Computed values

We ran PBE on NbP (I4₁md) (under biaxial strain of -3% in the (001) plane) and found that its volume is 15 Å³ per atom.
When Cs₂GeI₆ (Fm3̄m) (uniaxially strained by -1.2% along [110]) is calculated with PBEsol, the volume is 40 Å³ per atom.
We ran PET-OMat-S (machine-learned potential) on SrAu₅ (P6/mmm) and found that its volume is 22 Å³ per atom. As measured, SrAu5 (P6/mmm) has a volume of 21.10 Å³/atom (diffraction).
We ran PET-OMat-S+D3(BJ) (machine-learned potential) on As₂Te₃ (C2/m) and found that its volume is 28 Å³ per atom. Measurements on it find a volume of 28.45 Å³/atom (diffraction).
We ran PBE on CdNiO₂ (R3̄m) (under biaxial strain of +2.4% in the (0001) plane) and found that its volume is 12 Å³ per atom.
When ordered In₀.₂₅Ga₀.₇₅Sb (R3m) is calculated with PET-OMat-S (machine-learned potential), the volume is 32 Å³ per atom.
We ran SevenNet-l3i5 (machine-learned potential) on Sc2GaN3 (P-3m1) and found that its volume is 11 Å³ per atom.
We ran MACE-MPA-0 (machine-learned potential) on ordered Ta₀.₅Nb₀.₅N (C2) and found that its volume is 11 Å³ per atom.
When BaFe₂SnO₆ (P4/mmm) is calculated with PET-OMat-S (machine-learned potential), the volume is 12 Å³ per atom.
When CaSrZr₂O₆ (P4/mmm) is calculated with PBEsol, the volume is 14 Å³ per atom.
When Zr3TiO8 (P-4m2) (at 7.5 GPa) is calculated with PET-OMAD-S (machine-learned potential), the volume is 10 Å³ per atom.
When YScTa₂O₈ (P2) (under biaxial strain of +0.75% in the (010) plane) is calculated with PET-OMat-S (machine-learned potential), the volume is 13 Å³ per atom.